Computed values

Mn$_{2}$HfWO$_{8}$ (space group Cmmm, #65), (010) facet, 3.5 Å film
functional: HSE06
remark: not the ground state
highest spin moment of any atom: 3.490 μ_B

Ba$_{3}$Zr$_{2}$PbO$_{9}$ (space group P-3m1, #164), Bi$_\text{Zr}$, 1 in 6
functional: LDA
remark: doubtful
calculated widest band gap in the vicinity of the Fermi level: 1.281 eV

U4Re7Si6 (space group Im-3m), neutral Si interstitial, 34-atom cell
functional: PBEsol
average DOS within approximately ±0.4 eV of the Fermi level: 0.896 states/eV per atom

ilmenite-type CaSnO$_{3}$, Gd$_\text{Ca}$, 25% Gd
functional: PBEsol+U
calculated widest band gap in the vicinity of the Fermi level: 2.675 eV
calculated energy gap between occupied and unoccupied states: 0.000 eV
measured: undoped CaSnO3 (R-3): band gap 4.4 eV (powder, optical absorption)

AsP (space group C2/m), sheet, 2 layers
functional: PBEsol
EA: 4.38 eV

BaLa$_{3}$ (space group P4/mmm, #123), (110) facet, 10.5 Å film
functional: r2SCAN+SOC
specific surface energy: 0.56 J/m2

Rh$_{3}$Pt (space group P6$_{3}$/mmc, #194), (0001) facet, 8.8 Å film
functional: r2SCAN+SOC
work function φ: 5.38 eV

Mn$_{2}$CrCGe (space group I4/mcm, #140)
functional: HSE03
average DOS within approximately ±0.2 eV of the Fermi level: 0.408 states/eV per atom
spin polarization near E$_{F}$: -35.82 %
highest spin moment of any atom: 2.575 μ_B

BaIr$_{2}$B$_{2}$ (space group I4/mmm, #139)
functional: rSCAN
remark: doubtful: it includes the strain energy of another functional's geometry
formation energy per atom: -0.56 eV/atom

Sc6InN7 (space group R-3), neutral Sc vacancy, 28-atom cell
functional: r2SCAN+SOC
remark: doubtful: the moment doesn't fit the electron count, so bands are partly filled on this k-mesh
total spin magnetic moment of the cell: 1.878 μ_B
highest spin moment of any atom: 0.397 μ_B
max. abs. orbital moment on a single atom: 0.001 μ_B

VMo$_{3}$ (space group Immm, #71), (010) facet, 4.4 Å film
functional: LDA
remark: doubtful: it includes the strain energy of another functional's geometry
specific surface energy: 3.28 J/m2

Cs2HgClBr3 (space group Immm), neutral Hg interstitial, 35-atom cell, from the pure elements
functional: PBEsol
formation energy E$_{f}$: 0.63 eV